Computed values

crystal  space group  case  functional  remark  result  measured
HgGaAlTe₃Se  P1, no. 1  -  SevenNet-l3i5+D3(BJ) (machine-learned potential)  -  Debye temperature derived from elastic moduli 172.7 K  -
YPd2Al3  P6/mmm  -  vdW-DF3-opt2  -  volume 17.4 Å³/atom  -
MgTlAsCl₆  P312, no. 149  -  rMS-RPBEl  -  calculated E_g 3.51 eV  -
SnS₂  Fd3̄m, no. 227  [001]–[110] shear strain: +5.4%  HSE06  -  calculated E_g 1.87 eV  unstrained SnS2 (P-3m1): band gap 2.28 eV (single crystal, 300 K, indirect, XPS and IPES)
Hf3TaO  Pm-3m  +4.5% uniaxial strain along [110]  r²SCAN+SOC  -  volume 17.8 Å³/atom  -
Nb2WCN2  Amm2  +1.5% shear strain between [010] and [001]  rev-vdW-DF2  -  density of states within about 0.2 eV of the Fermi energy 0.181 states/eV per atom  -
ZnAl₂SnAs₄  I4̄2m, no. 121  -  DD-r²SCANH  -  calculated E_g 1.71 eV  -
RuSi  Pnma, no. 62  -  rSCAN  -  calculated E_g 0.00 eV  RuSi (P213): band gap 0.26 eV (electrical transport)
SrLi  P4/mmm, no. 123  -  PET-OMAD-S (machine-learned potential)  -  Debye temperature derived from elastic moduli 187.4 K  -
alpha-Ti  P63/mmc  +2.4% biaxial strain in the (10-10) plane, other dimensions held  r2SCAN  -  minimum optical phonon frequency ω_min at the Γ point (imaginary modes negative) 130.3 cm-1  -
NiMn  R3̄m, no. 166  -  r2SCAN  without LO-TO splitting  highest-frequency Γ mode without LO–TO splitting 275 cm-1  -
Zr2As  I4/mmm  on the lattice of Ti2As  LDA  -  density of states within about 0.2 eV of the Fermi energy 0.480 states/eV per atom  -
MgTiIr₂  Fm3̄m, no. 225  -  LDA  -  volume 14.0 Å³/atom  -
SrRuTeO₆  P312, no. 149  at 20 gigapascals  vdW-DF2  -  total magnetic moment per atom 0.22 μB/atom  -
BeO  F-43m  -  HISS  -  volume 6.7 Å³/atom  BeO (P63mc): volume 6.90 Å³/atom (diffraction)
C₅N₄  R3c, no. 161  -  LC-ωPBE  -  calculated direct band gap 13.70 eV  -
TiFeIrZn  F4̄3m, no. 216  -  LDA  -  stiffness matrix element C12 200.0 GPa; stiffness matrix element C44 120.3 GPa; largest local magnetic moment (spin contribution) 0.824 Bohr magnetons; Hill-averaged Poisson ratio 0.336; longitudinal wave velocity of the polycrystalline aggregate 5.455 km s⁻¹; transverse sound velocity v_t of the polycrystalline aggregate 2.714 km s⁻¹  -
Si₃GeTe₄I₄  P1, no. 1  -  HSE06+D3(BJ)  -  calculated E_g 1.40 eV  -
RbGeH₃  P2₁/m, no. 11  -  PBEsol  -  incompressibility 13 GPa  -
Sc2HfTe4  Cmmm  -  PBEsol  -  volume 26.7 Å³/atom  -
Ba₂Y₂LiAg₃  I4mm, no. 107  -  PBEsol  -  ΔH_f -0.17 eV/atom  -
MoNb₃C₂N₂  P4/mmm, no. 123  -  HSE06  -  ΔH_f -0.63 eV/atom  -
AlB₃P₄  R3m, no. 160  -  PBEsol  -  stiffness matrix element C33 325.9 GPa; stiffness matrix element C44 53.96 GPa; Hill-averaged Poisson ratio 0.250; empirical-model Hv 11.29 GPa; longitudinal wave velocity of the polycrystalline aggregate 8.902 km s⁻¹; transverse sound velocity v_t of the polycrystalline aggregate 5.139 km s⁻¹  -
PtRhAl₂  Fm3̄m, no. 225  -  RPA@r²SCAN  -  ΔH_f -1.00 eV/atom  -
CsInF₂Cl₂  P4/mmm, no. 123  -  PBEsol  -  incompressibility 39 GPa  -
rock-salt GaTe  Fm-3m  +1.5% biaxial strain in the (001) plane  LDA  -  density of states within about 0.2 eV of the Fermi energy 0.402 states/eV per atom; average electron speed at the Fermi level 11.29 10⁵ m/s; E(ε) − E(0) 3.599 meV atom⁻¹; half-trace of the in-plane stress tensor (compression negative) 1.644 GPa  -
ZrTa  P4/nmm, no. 129  -  PBEsol  -  (ρλ)_avg over directions 6.804 10⁻¹⁶ Ω m²; basal-plane ρλ 5.762 10⁻¹⁶ Ω m²; product of resistivity and electron mean free path along the c direction 10.66 10⁻¹⁶ Ω m²; Hill-averaged Poisson ratio 0.335; longitudinal wave velocity of the polycrystalline aggregate 4.112 km s⁻¹; transverse sound velocity v_t of the polycrystalline aggregate 2.048 km s⁻¹  -
CsRbAu2F8  Imm2  -  BEEF-vdW  -  volume 20.6 Å³/atom  -
ZnTe  P6₄22, no. 181  -2.4% (112̄0) biaxial strain  HSE06  without LO-TO splitting  highest-frequency Γ mode without LO–TO splitting 207 cm-1  unstrained ZnTe (zinc blende, F-43m): highest zone-centre phonon 177 cm⁻¹ (single crystal, 300 K, off-resonance Raman)
Sn₅PbSi₄Ge₂  P1, no. 1  -  HSE06  -  ΔH_f 0.14 eV/atom  -
Si4Sn3Ge  P1  -  PBEsol  -  volume 25.1 Å³/atom  -
MgHgZnSe₃  P3m1, no. 156  -3% (112̄0) biaxial strain  PBEsol  without LO-TO splitting  highest-frequency Γ mode without LO–TO splitting 301 cm-1  -